monoclinic K2H6CoP2O8 [C2/m] was studied in DFT-HSE06, where its calculated widest gap in the density of states around EF equals 4.881 eV, its calculated occupied-unoccupied gap equals 4.881 eV and its maximum atom-resolved spin moment equals 2.725 μ_B.
Within rVV10, arsenic on the bismuth site (site 2 of 4) in monoclinic GeBi4S7 [Cm] (1-in-12 replacement) is found to have a calculated widest gap in the density of states around EF of 0.813 eV and a calculated occupied-unoccupied gap of 0.813 eV.
Neutral phosphorus on the arsenic site in orthorhombic Rb2AsP2 [Fmmm] (50-site supercell) was studied in DFT-HSE06, where its calculated widest gap in the density of states around EF equals 1.316 eV and its calculated occupied-unoccupied gap equals 1.316 eV.
Within LAK, iridium on the aluminum site (site 1 of 4) in kyanite (Al2SiO5) (1-in-8 replacement) is found to have a calculated widest gap in the density of states around EF of 3.353 eV and a calculated occupied-unoccupied gap of 3.353 eV. Experiment gives undoped Al2SiO5 (kyanite, P-1) a band gap of 9.4 eV (300 K, normal-incidence specular reflectance).
Within optPBE-vdW, Pb substituting for Zn in ZnO2 [Pa-3] (1 in 16) is found to have a calculated widest gap in the density of states around EF of 2.001 eV and a calculated occupied-unoccupied gap of 2.001 eV. In the lab, ZnO2 (Pa-3) shows a band gap of 4.6 eV (nanostructure, optical absorption).
The neutral silver self-interstitial in triclinic CsAg3F6 [P1] (30-site supercell) was studied in HISS (remark: doubtful: the cells may be in different spin or electronic states, so their differences needn't come from the stated change), where its calculated widest gap in the density of states around EF equals 1.523 eV and its calculated occupied-unoccupied gap equals 1.359 eV.
Within DFT-HSE06, Ag5SbS4 [Cmc21] is found to have a calculated widest gap in the density of states around EF of 1.558 eV and a calculated occupied-unoccupied gap of 1.558 eV. In experiments on it, the band gap is 1.6 eV (stephanite).
Phosphorus on the selenium site (next to 1 Mn and 2 Pt) in a sheet of MnPt2Se6 (1-in-18 replacement) was studied in DFT-r2SCAN, where its calculated widest gap in the density of states around EF equals 0.368 eV and its calculated occupied-unoccupied gap equals 0.368 eV.
Within vdW-DF2, zinc on the antimony site (site 3 of 3) in trigonal ScGeSb3Te7 [P3m1] (1-in-9 replacement) (remark: doubtful: the moment doesn't fit the electron count, so bands are partly filled on this k-mesh) is found to have a calculated widest gap in the density of states around EF of 0.436 eV and a calculated occupied-unoccupied gap of 0.000 eV.
Tin on the tantalum site in trirutile-type magnesium ditantalate (1-in-8 replacement) was studied in vdW-DF-cx, where its calculated widest gap in the density of states around EF equals 3.142 eV and its calculated occupied-unoccupied gap equals 0.000 eV. As measured, undoped MgTa2O6 (P42/mnm) has a band gap of 4.28 eV (absorption edge in optical transmission).
Silver on the copper site in wurtz-stannite CZSiS (1-in-8 replacement) was studied in DFT-HSE06, where its calculated widest gap in the density of states around EF equals 2.614 eV and its calculated occupied-unoccupied gap equals 2.614 eV. Experiment gives undoped Cu2ZnSiS4 (orthorhombic, wurtzite-derived, Pmn21) a band gap of 3.04 eV.
Within DFT-PBEsol, Sn substituting for In in LiInP2O7 [P21] (1 in 4) is found to have a calculated widest gap in the density of states around EF of 2.455 eV and a calculated occupied-unoccupied gap of 0.227 eV.
Platinum on the rhodium site in orthorhombic Li3RhH4 [Cmcm] (1-in-8 replacement) was studied in DFT (LDA), where its calculated widest gap in the density of states around EF equals 0.311 eV and its calculated occupied-unoccupied gap equals 0.000 eV.
Phosphorus on the selenium site (site 1 of 2) in triclinic ordered MoSe0.5Te1.5 [P1] (1-in-4 replacement) was studied in DFT-HSE06, where its calculated widest gap in the density of states around EF equals 0.352 eV and its calculated occupied-unoccupied gap equals 0.000 eV.
Within DFT-HSE06, yttrium on the silver site in chalcopyrite silver aluminum disulfide (1-in-10 replacement) (remark: doubtful: the moment doesn't fit the electron count, so bands are partly filled on this k-mesh) is found to have a calculated widest gap in the density of states around EF of 2.904 eV, a calculated occupied-unoccupied gap of 0.000 eV, a M_tot per cell of 1.5 μ_B and a maximum atom-resolved spin moment of 0.600 μ_B. In experiments on undoped AgAlS2 (I-42d), the band gap is 3.13 eV (single crystal, room-temperature gap).
Barium on the actinium site in monoclinic Na2AcBiSe4 [P2/m] (1-in-4 replacement) was studied in DFT-r2SCAN, where its calculated widest gap in the density of states around EF equals 1.737 eV and its calculated occupied-unoccupied gap equals 0.000 eV.
Within DFT-HSE06, the neutral rubidium self-interstitial in trigonal RbCaVCl6 [P312] (27-site supercell) (remark: doubtful) is found to have a calculated widest gap in the density of states around EF of 2.929 eV.
Within DFT (LDA), Sr substituting for In in InSiTe3 [P-31m] (25% Sr) is found to have a calculated widest gap in the density of states around EF of 0.357 eV and a calculated occupied-unoccupied gap of 0.000 eV.
Scandium on the tantalum site in M'-yttrium orthotantalate (1-in-4 replacement) was studied in DFT-r2SCAN, where its calculated widest gap in the density of states around EF equals 3.765 eV and its calculated occupied-unoccupied gap equals 0.675 eV. As measured, undoped YTaO4 (P2/c) has a band gap of 5.1 eV (powder, absorption edge and luminescence excitation).
Within mBEEF, CrVO4-type indium orthovanadate is found to have a calculated widest gap in the density of states around EF of 3.678 eV and a calculated occupied-unoccupied gap of 3.678 eV.
Within DFT-HSE06, tetragonal RbKLi2Se2 [P4mm] is found to have a calculated widest gap in the density of states around EF of 3.355 eV and a calculated occupied-unoccupied gap of 3.355 eV.
Within DFT-HSE06, Be substituting for Mg in MgZn3S4 [I-42m] (1 in 4) is found to have a calculated widest gap in the density of states around EF of 3.716 eV and a calculated occupied-unoccupied gap of 3.716 eV. Measurements on Zn0.75Mg0.25S (alloy, P63mc) find a band gap of 3.95 eV (film, 300 K, optical transmission).
Within DFT-HSE06, monoclinic Hg2Zn5S6Se [Cm] is found to have a calculated widest gap in the density of states around EF of 1.784 eV and a calculated occupied-unoccupied gap of 1.784 eV.
Within DD-RSH-CAM, rhenium on the germanium site (site 2 of 2) in trigonal Ge3N4 (trigermanium tetranitride) [P31c] (1-in-12 replacement) is found to have a calculated widest gap in the density of states around EF of 2.451 eV, a calculated occupied-unoccupied gap of 2.451 eV, a M_tot per cell of 1 μ_B and a maximum atom-resolved spin moment of 0.844 μ_B.
Within r2SCAN+rVV10, a neutral oxygen vacancy (next to 1 Ca and 3 In) in monoclinic CaInO2Cl [C2/m] (30-site supercell) is found to have a calculated widest gap in the density of states around EF of 2.196 eV and a calculated occupied-unoccupied gap of 2.196 eV.
Fe substituting for Co in CoC4N6 [Pnnm] (1 in 4) was studied in DFT-PBEsol, where its calculated widest gap in the density of states around EF equals 0.589 eV and its calculated occupied-unoccupied gap equals 0.589 eV.
Within DFT-r2SCAN, a neutral Ga vacancy in In3Ga3WO12 [R3] (38-atom cell) (remark: doubtful) is found to have a calculated widest gap in the density of states around EF of 2.003 eV.
perovskite yttrium orthoscandate was studied in DSH, where its calculated widest gap in the density of states around EF equals 7.805 eV and its calculated occupied-unoccupied gap equals 7.805 eV. Measurements on YScO3 (phase not stated) find a band gap of 5.8 eV (film, co-sputtered on Ge).
Fluorine on the chlorine site (site 1 of 2) in rhombohedral Ag2PbSnCl6 [R3] (1-in-24 replacement) was studied in DD-r2SCANH, where its calculated widest gap in the density of states around EF equals 4.657 eV and its calculated occupied-unoccupied gap equals 4.657 eV.
Within AK13, ZnIn2VO6 [P1] is found to have a calculated widest gap in the density of states around EF of 1.001 eV and a calculated occupied-unoccupied gap of 0.845 eV.
Within DD-r2SCANH, bismuth on the antimony site in orthorhombic SbAsS3 [Pnma] (1-in-8 replacement) (remark: doubtful: the cells may differ in a second way, such as a distortion that only some of them made, so their differences needn't come from the stated change) is found to have a calculated widest gap in the density of states around EF of 1.881 eV and a calculated occupied-unoccupied gap of 1.881 eV. Experimentally, SbAsS3 (amorphous) has an optical gap of 1.87 eV (film, 298 K, indirect allowed Tauc fit, after 532 nm laser illumination, optical transmission).
A neutral In vacancy in InAl3P3As [R3m] (32-atom cell) was studied in DD-PBE0 (remark: doubtful: the moment doesn't fit the electron count, so bands are partly filled on this k-mesh), where its calculated widest gap in the density of states around EF equals 0.987 eV, its calculated occupied-unoccupied gap equals 0.000 eV, its M_tot per cell equals 1.498 μ_B and its maximum atom-resolved spin moment equals 0.334 μ_B.